Calculated properties

Formula & Space group & Case & Method & Remark & Result & experiment \\
\hline
AgCuAuSn & Pmmm & - & r2SCAN+rVV10 & - & electronic density of states near the Fermi level (within about 0.2 eV) 0.283 states/eV per atom & - \\
LiSeAsS & Cm & (100) biaxial strain, ε = +0.5% & hybrid DFT (HSE06) & - & strong optical absorption onset E$_{onset}$ at 10 μm⁻¹ 0.990 eV; power reflection coefficient at 589 nm 40.24 %; refractive index at 589 nm 3.427; extinction coefficient at 589 nm 1.827; refractive index at 193 nm 2.399; extinction coefficient at 193 nm 1.448 & - \\
CoMoIrRh & Pmmm & - & hybrid DFT (HSE06) & - & calculated band gap 0.00 eV & - \\
Y$_{2}$Fe$_{2}$CGe$_{2}$ & C2/m & - & DFT (r2SCAN) & - & ΔH$_{f}$ -0.57 eV atom⁻¹ & - \\
Cr3WB4 & Pc & - & DFT (r2SCAN) & - & atomic volume 8.8 A^3/atom & - \\
Sc$_{5}$PdGa$_{4}$ & P4/mmm & - & DFT (r2SCAN) & - & K$_{0}$ 89 GPa & - \\
FeAl & Pm-3m & +2% uniaxial strain along [110], other dimensions held & DFT (r2SCAN) & - & calculated band gap 0.00 eV & unstrained FeAl (Pm-3m): band gap 0 eV (metallic, no gap) \\
ZrHfSnTe6 & P3m1 & - & r2SCAN+rVV10 & - & density 6.702 g/cm3; nearest-neighbor distance averaged over all atoms 2.913 Å; lattice parameter a 4.027 Å; unit cell dimension c 20.36 Å; mean distance between the tellurium site and the 3 closest atoms 2.913 Å & - \\
Mg5MnS6 & C2/m & - & PET-OMat-S (machine-learned potential) & - & lowest optical-branch frequency at the BZ center (negative for an imaginary mode) 117.7 cm^-1 & - \\
PbTiAs$_{2}$O$_{8}$ & C2/m & - & DFT-LDA & - & atomic volume 13.4 A^3/atom & - \\
CSe2 & P42/mnm & at 0.5 GPa, started as P42/mnm & DD-r2SCANH & - & calculated band gap 4.05 eV & - \\
TaW$_{2}$Ge & Ama2 & - & AM05 & - & electronic density of states near the Fermi level (within about 0.2 eV) 0.420 states/eV per atom & - \\
ordered HfPtS$_{1.5}$Se$_{2.5}$ & P3m1 & - & HLE17 & - & calculated direct gap E$_{g}$,dir 1.048 eV & - \\
CaMgC$_{2}$N$_{4}$ & R$\bar{3}$m & - & WC & - & electron effective mass m* 0.81 m_e & - \\
PdAu4Ag3 & I4/mmm & -1.2% biaxial strain in the (001) plane & v2-sregTM & - & electronic density of states near the Fermi level (within about 0.2 eV) 0.310 states/eV per atom & - \\
FePd$_{6}$Ni$_{2}$ & Fmmm & - & PBEsol+DMFT & - & calculated band gap 0.00 eV & - \\
TaP & I41md & -1% uniaxial strain along [001] & r2SCAN+rVV10 & - & elastic strain energy 1.051 meV/atom; σ (uniaxial, tension positive) -2.401 GPa & - \\
Mg$_{3}$Zn$_{3}$S$_{2}$Se$_{4}$ & Cm & - & DFT (r2SCAN) & - & electron effective mass m* 0.19 m_e & - \\
Ba$_{2}$MgSeO$_{6}$ & Fm$\bar{3}$m & - & PET-OMat-S (machine-learned potential) & - & atomic volume 13.2 A^3/atom & - \\
K4Au4SnPb & C2 & - & hybrid DFT (HSE06) & doubtful: it includes the strain energy of another functional's geometry & ΔH$_{f}$ -0.27 eV atom⁻¹ & - \\
Ru$_{5}$RhPt$_{2}$ & P3m1 & +2.25% strain applied along the [11$\bar{2}$0] axis & mBEEF & - & electronic density of states near the Fermi level (within about 0.2 eV) 1.005 states/eV per atom & - \\
ZrSnPt2Se8 & P1 & -1% biaxial strain in the (001) plane & r2SCAN+rVV10 & - & longest Zr–neighbour distance in the first coordination sphere 2.813 Å; perpendicular strain ε$_{⊥}$ along the (001) normal 0.486 % & - \\
W3MnSe8 & R-3m & - & DFT-LDA & - & total magnetic moment per atom 0.19 μB per atom & - \\
COSe & R3m & pressurized to 2 GPa & HSE06+D3 & doubtful & electron effective mass m* 1.18 m_e & - \\